Q: What does r²SCAN give for Sn2Mn2SrBaSb2 (Amm2)?
A: The energy of formation is -0.53 eV/atom.

Q: What does LDA give for monoclinic nickel diphosphide?
A: The energy of formation is -0.46 eV/atom.
In experiments on it, the formation enthalpy is -30.9 kcal/mol (298 K).

Task: estimate the TM result for AlInSc4N6 (Amm2).
Answer: energy of formation -1.45 eV/atom

Task: estimate the MACE-MPA-0 (machine-learned potential) result for Sn4Te5 (I4/m).
Answer: energy of formation -0.25 eV/atom

Q: What does RPA@PBEsol give for Co2Si (P63/mmc) (remark: doubtful: it includes the strain energy of another functional's geometry)?
A: The energy of formation is -0.22 eV/atom.
In the lab, Co2Si (Pnma) shows a formation enthalpy of -27.6 kcal/mol (298 K, listed as formation energy).

Q: What does AM05 give for HgCdSe2 (R3m) (remark: doubtful: it includes the strain energy of another functional's geometry)?
A: The energy of formation is -0.39 eV/atom.

Task: estimate the r²SCAN result for NiRhAl2 (I-4m2).
Answer: energy of formation -0.72 eV/atom

Task: estimate the vdW-DF3-opt2 result for ScHfIr2 (I4/mmm).
Answer: energy of formation -1.01 eV/atom

Q: What does vdW-DF-cx give for LaSi3Ge2 (Imm2) (remark: doubtful: it includes the strain energy of another functional's geometry)?
A: The energy of formation is -0.27 eV/atom.

Q: What does r²SCAN give for Sc2C (I41/amd)?
A: The energy of formation is -0.60 eV/atom.

Q: What does r²SCAN give for CaIn2S3O (Cm)?
A: The energy of formation is -1.44 eV/atom.

Q: What does r2SCAN+rVV10 give for CrB-type AlHf?
A: The energy of formation is -0.45 eV/atom.
As measured, it has a formation enthalpy of -79.79 kJ/mol (direct synthesis calorimetry).